crystal	symmetry	system	theory	remark	result	experimental value
rock salt calcium telluride	-	at 0.5 GPa	GW (G₀W₀@PBE)	-	computed VBM–CBM gap 2.70 eV	CaTe (Fm-3m) at ambient pressure: optical gap 4.1 eV
beta-brass (CuZn)	Pm-3m	-	PET-OMat-S (machine-learned potential)	-	mean atomic volume 13.0 Å³/atom	volume 12.77 Å³/atom (diffraction)
CsCl-type CoGa	-	-	RPBE	without LO-TO splitting	highest-frequency Γ mode without LO–TO splitting 220 cm-1	-
cubic boron arsenide	-	at 10 GPa	revPBE	-	direction-averaged hole mass mh (harmonic mean) 0.238 mₑ	-
In3P2Sb	I-4m2	-	GGA-PBEsol	without LO-TO splitting	highest-frequency Γ mode without LO–TO splitting 300 cm-1	In3P2Sb (alloy, F-43m): highest zone-centre phonon 295 cm⁻¹ (film, room-temperature Raman scattering)
AlAs	F-43m	on the lattice of AlP	HSE06@PBE	-	computed minimum direct band gap 3.811 eV	unstrained AlAs (cubic, F-43m): smallest direct gap 2.95 eV
CaSnN2	R-3m	-	r²SCAN	-	direction-averaged hole mass mh (harmonic mean) 0.806 mₑ	-
Al2BAs3	P3m1	+1.2% shear, axes [1-100] and [0001]	GGA-PBEsol	-	mean nearest-neighbor separation 2.266 Å; min. Al–1NN distance 2.388 Å; distance from Al to its farthest first-shell neighbor 2.467 Å	-
3C-silicon carbide	F-43m	(110) plane strained biaxially by +4.5%	GFN1-xTB (tight binding)	-	effective mass of electrons 0.45 mₑ	unstrained SiC (zincblende, F-43m): electron mass 0.31 m_e
silver	-	at 20 GPa	GGA-PBEsol	-	density of states within about 0.2 eV of the Fermi energy 0.242 states/eV per atom; mean Fermi velocity ⟨vF⟩ 14.77 10⁵ m/s; isotropically averaged Drude plasma energy 9.697 eV; direction-averaged ρλ 7.783 10⁻¹⁶ Ω m²	Ag (Fm-3m) at ambient pressure: plasma energy 9.17 eV (Drude fit to measured dielectric function)
β-lithium antimonide	-	+3.6% shear, axes [001] and [110]	r²SCAN	-	direction-averaged hole mass mh (harmonic mean) 0.308 mₑ; strain-induced change in total energy 3.786 meV per atom; τ_shear 1.896 GPa	-
HfNbN	P4/nmm	-	PET-OMat-S (machine-learned potential)	-	elastic modulus C44 95.54 GPa; Hill-averaged Poisson ratio 0.295; vL (polycrystal) 5.558 km s⁻¹; polycrystalline shear wave velocity 2.999 km s⁻¹; θD from elastic constants 411.1 K	-